Computed values

- lanarkite-type dilead molybdate: r²SCAN formation enthalpy -1.9 eV/atom; vs experiment: formation enthalpy = -1274 kJ/mol (298.15 K, solution calorimetry)
- Ge2Si [Imma]: PET-OMAD-S (machine-learned potential) formation enthalpy 0.0 eV/atom
- B6 Ba1 Li2 S12 Sr1 [P1, #1]: PET-OMAD-S (machine-learned potential) formation enthalpy -0.9 eV/atom
- As2 Ga5 P2 Sb1 [Cm, #8]: PBEsol formation enthalpy -0.3 eV/atom
- WMoN2 [P3m1]: LDA (remark: doubtful: it includes the strain energy of another functional's geometry) formation enthalpy -0.8 eV/atom
- Ga1 S3 Sc1 [P3m1, #156], free-standing 2D crystal, 1-layer: TPSS (remark: doubtful: it includes the strain energy of another functional's geometry) formation enthalpy -1.3 eV/atom
- Mg1 S8 Sc4 Zn1 [F-43m, #216]: MACE-MPA-0 (machine-learned potential) formation enthalpy -1.7 eV/atom
- MgCuAs [P4/nmm]: SevenNet-l3i5 (machine-learned potential) formation enthalpy -0.4 eV/atom
- titanium disulfide [P-3m1, #164]: r²SCAN (remark: doubtful: it includes the strain energy of another functional's geometry) formation enthalpy -1.5 eV/atom; vs experiment: formation enthalpy = -1.406 eV/atom (hexagonal, 298 K)
- Al2 Co1 Ni1 Rh2 Ti2 [Cmmm, #65]: PET-OMat-S (machine-learned potential) formation enthalpy -0.7 eV/atom
- L10 NiCu [P4/mmm, #123]: MACE-MPA-0 (machine-learned potential) formation enthalpy 0.0 eV/atom
- HfRhGa [P-62m]: PET-OMAD-S (machine-learned potential) formation enthalpy -0.8 eV/atom
- La3Pd2 [R-3]: rSCAN (remark: doubtful: it includes the strain energy of another functional's geometry) formation enthalpy -0.7 eV/atom
- Cd2PbO4 [I4/mmm]: SevenNet-l3i5 (machine-learned potential) formation enthalpy -0.6 eV/atom
- Mg3SbAsP4 [P-43m]: PBEsol formation enthalpy -0.1 eV/atom
- tolbachite (copper(II) chloride): r2SCAN+D3(BJ) formation enthalpy -0.8 eV/atom; vs experiment: formation enthalpy = -220.1 kJ/mol (298 K)